Computed values

compound	symmetry	case	theory	remark	result	lab value
B2 CoGa	Pm-3m	-4.5% biaxial strain in the (001) plane	LAK	-	volume 12 Å³/atom	unstrained CoGa (Pm-3m): volume = 11.98 Å³/atom (diffraction)
Sr2CaTi2O7	I4mm	+1.5% uniaxial strain along [001]	PBE	-	a-axis lattice constant 3.906 angstrom; cell length c 20.46 angstrom; density 4.502 g/cm^3; mean NN distance 2.105 angstrom; shortest Ca–X distance (X in the first shell) 2.416 angstrom; longest Ca–neighbour distance in the first coordination sphere 2.771 angstrom	-
NbPtS4	P2/m	-	PBE+D3(BJ)	-	density 6.131 g/cm^3; mean NN distance 2.425 angstrom; a-axis lattice constant 5.416 angstrom; cell length b 3.495 angstrom; cell length c 5.957 angstrom; lattice parameter β (conventional cell) 90.80 °	-
TaNbCo6	P4/mmm	-	MACE-MPA-0 (machine-learned potential)	-	volume 12 Å³/atom	-
Ba3Ti2SnO9	Cmmm	+3.38% shear strain between [010] and [100]	r²SCAN	doubtful	harmonic mean of the directional hole effective masses 1.257 m_e	-
CoNiSi2	P4/mmm	-1.2% biaxial strain in the (100) plane	PBEsol	without LO-TO splitting	highest optical phonon frequency at Γ 401 cm-1	-
CuCo5S8	F-43m	+0.5% biaxial strain in the (111) plane	PBEsol	-	volume 14 Å³/atom	-
Ta2O5	Pbam	-	WC	-	computed band gap Eg 2.9 eV	Ta2O5 (phase not stated): band gap = 4.2 eV (300 K)
ZnSiO3	Ibam	-	r²SCAN	doubtful: it includes the strain energy of another functional's geometry	formation energy from the elements -2.5 eV atom⁻¹	ZnSiO3 (phase not stated): formation enthalpy = -1232 kJ/mol (298 K)
SiGeF8	C2/m	-	PET-MAD-S 1.6+D3(BJ) (machine-learned potential)	-	volume 11 Å³/atom	-
MoFeB	Fmmm	+3% biaxial strain in the (001) plane, other dimensions held	PBE	-	mean NN distance 2.323 angstrom; shortest Fe–X distance (X in the first shell) 2.320 angstrom; longest Fe–neighbour distance in the first coordination sphere 3.007 angstrom	-
GeSiO4	P21/c	+1.5% uniaxial strain along [001]	PBEsol	-	longest Si–neighbour distance in the first coordination sphere 1.851 angstrom; avg. transverse strain εT -0.403 %	-
Li2PtGa	F-43m	+1.5% biaxial strain in the (110) plane	SevenNet-l3i5 (machine-learned potential)	-	E(ε) − E(0) 2.625 meV per atom; average of the two in-plane principal stresses (tension taken as positive) 1.934 GPa	-
L12 Fe3Ga	-	-	r²SCAN	-	net magnetization 1.8 μ_B/atom	-
Li4In2SbAs	P4/mmm	-	revPBE	-	formation energy from the elements -0.3 eV atom⁻¹	-
Sc4GaN5	R-3m	-	PET-MAD-S 1.6 (machine-learned potential)	-	bulk modulus B 212 GPa	-